| formula | space group | case | observed | functional | result |
|---|---|---|---|---|---|
| PbRb2Cl6 | Fm-3m | - | - | DFT (PBEsol) | Hill-averaged Poisson ratio 0.286; polycrystalline longitudinal sound velocity 2.419 km/s; polycrystalline shear wave velocity 1.324 km/s; Debye temperature Θ_D from the average sound velocity 142.4 K |
| BP | F-43m | at the lattice parameters of BAs | unstrained BP (F-43m): Poisson's ratio 0.19, Debye temperature 985 K | DFT (PBE) | Hill-averaged Poisson ratio -0.018; polycrystalline longitudinal sound velocity 9.701 km/s; polycrystalline shear wave velocity 6.921 km/s; Debye temperature Θ_D from the average sound velocity 925.9 K |
| Si-I | - | - | Poisson's ratio 0.23 (polycrystal), Knoop hardness 1150 kgf/mm² (cubic, 298 K), longitudinal speed of sound 8.98 km/s (cubic, 0 K), transverse speed of sound 5.33 km/s, Debye temperature 645 K (cubic, single crystal) | DFT (PBEsol) | Hill-averaged Poisson ratio 0.232; Vickers hardness predicted by an empirical model 9.244 GPa; polycrystalline longitudinal sound velocity 8.697 km/s; polycrystalline shear wave velocity 5.140 km/s; Debye temperature Θ_D from the average sound velocity 623.3 K |
| Nowotny–Juza ZnLiP | - | - | - | DFT (PBE) | Hill-averaged Poisson ratio 0.188; polycrystalline longitudinal sound velocity 6.064 km/s; polycrystalline shear wave velocity 3.758 km/s; Debye temperature Θ_D from the average sound velocity 490.5 K |
| rock-salt TiC | Fm-3m | - | Poisson's ratio 0.19 (face centered cubic), longitudinal speed of sound 10.12 km/s (ceramic, ultrasonic pulse-echo), transverse speed of sound 6.1 km/s (ceramic, 96% dense, pulse-echo ultrasonic), Debye temperature 860 K (calorimetric) | DFT-LDA | Hill-averaged Poisson ratio 0.215; polycrystalline longitudinal sound velocity 10.31 km/s; polycrystalline shear wave velocity 6.211 km/s; Debye temperature Θ_D from the average sound velocity 957.5 K |
| Rh3LaB | Pm-3m | at 4 GPa | - | DFT (r2SCAN) | Hill-averaged Poisson ratio 0.337; polycrystalline longitudinal sound velocity 5.375 km/s; polycrystalline shear wave velocity 2.666 km/s; Debye temperature Θ_D from the average sound velocity 360.2 K |
| Mg2Si | Fm-3m | - | Poisson's ratio 0.18, Debye temperature 578 K (from elastic constants, from measured elastic constants) | DFT (PBE) | Hill-averaged Poisson ratio 0.173; polycrystalline longitudinal sound velocity 7.639 km/s; polycrystalline shear wave velocity 4.804 km/s; Debye temperature Θ_D from the average sound velocity 566.8 K |
| B1 AlN | - | - | AlN (hexagonal, P63mc): Poisson's ratio 0.25 (ceramic); AlN (wurtzite, P63mc): longitudinal speed of sound 10127 m/s, transverse speed of sound 6333 m/s, Debye temperature 950 K (0 K, calorimetric) | DFT (PBE) | Hill-averaged Poisson ratio 0.156; polycrystalline longitudinal sound velocity 11.55 km/s; polycrystalline shear wave velocity 7.372 km/s; Debye temperature Θ_D from the average sound velocity 1186 K |